La2ZnNiO6 in C2/m
functional: r2SCAN+U
gap slope with pressure: 5.6 meV/GPa
calculated gap slope with log volume: -0.98 eV
calculated least direct gap slope with log volume: -2.90 eV
hydrostatic bulk modulus: 174 GPa

tetragonal MgInVO4 in P4_122, no. 91
functional: r2SCAN+U
gap slope with pressure: 8.1 meV/GPa
calculated gap slope with log volume: -1.40 eV
calculated least direct gap slope with log volume: -1.94 eV
log moment slope with log volume: 0.16
hydrostatic bulk modulus: 171 GPa

CsNdTa2O7 in P4/mmm
functional: r²SCAN
remark: 4f levels left out
gap slope with pressure: 7.5 meV/GPa
calculated gap slope with log volume: -0.59 eV
calculated least direct gap slope with log volume: 1.27 eV
hydrostatic bulk modulus: 78.7 GPa

trigonal Mg2ZnP2 in P3m1, no. 156
functional: r²SCAN
gap slope with pressure: 1.2 meV/GPa
calculated gap slope with log volume: -0.08 eV
calculated least direct gap slope with log volume: -2.44 eV
hydrostatic bulk modulus: 69.9 GPa

BaCa6O(PO4)4 in R-3m
functional: r²SCAN
gap slope with pressure: 43.8 meV/GPa
calculated gap slope with log volume: -4.34 eV
calculated least direct gap slope with log volume: -4.31 eV
hydrostatic bulk modulus: 99.1 GPa

rhombohedral KLi6BiO6 in R-3m, no. 166
functional: r²SCAN
gap slope with pressure: 56.3 meV/GPa
calculated gap slope with log volume: -5.04 eV
calculated least direct gap slope with log volume: -5.04 eV
hydrostatic bulk modulus: 89.5 GPa

HgMn(SCN)4 in I-4
functional: r²SCAN
gap slope with pressure: -167 meV/GPa
calculated gap slope with log volume: 1.04 eV
calculated least direct gap slope with log volume: 1.29 eV
log moment slope with log volume: 0.04
hydrostatic bulk modulus: 6.2 GPa

cubic Sr(NO3)2 in Pa-3, no. 205
functional: r²SCAN
gap slope with pressure: 5.5 meV/GPa
calculated gap slope with log volume: -0.20 eV
calculated least direct gap slope with log volume: -0.20 eV
hydrostatic bulk modulus: 37.2 GPa
lab value: bulk modulus = 33.66 GPa (293 K, from ultrasonic elastic constants)

trigonal CaVSbO6 in P-31c, no. 163
functional: r²SCAN
gap slope with pressure: 2.9 meV/GPa
calculated gap slope with log volume: -0.29 eV
calculated least direct gap slope with log volume: -0.65 eV
hydrostatic bulk modulus: 99.7 GPa

rhombohedral BP in R-3m, no. 166
functional: r²SCAN
gap slope with pressure: -2.8 meV/GPa
calculated gap slope with log volume: 0.47 eV
calculated least direct gap slope with log volume: -0.88 eV
hydrostatic bulk modulus: 167 GPa
lab value: BP (F-43m): bulk modulus = 175 GPa (polycrystal, 298 K)

hexagonal K3Bi in P6_3/mmc, no. 194
functional: r2SCAN+rVV10
gap slope with pressure: 109 meV/GPa
calculated gap slope with log volume: -1.37 eV
calculated least direct gap slope with log volume: -1.55 eV
hydrostatic bulk modulus: 12.5 GPa

tetragonal GaRhTaO6 in P4_2nm, no. 102
functional: r²SCAN
gap slope with pressure: -1.1 meV/GPa
calculated gap slope with log volume: 0.26 eV
calculated least direct gap slope with log volume: 0.09 eV
log moment slope with log volume: 0.14
hydrostatic bulk modulus: 241 GPa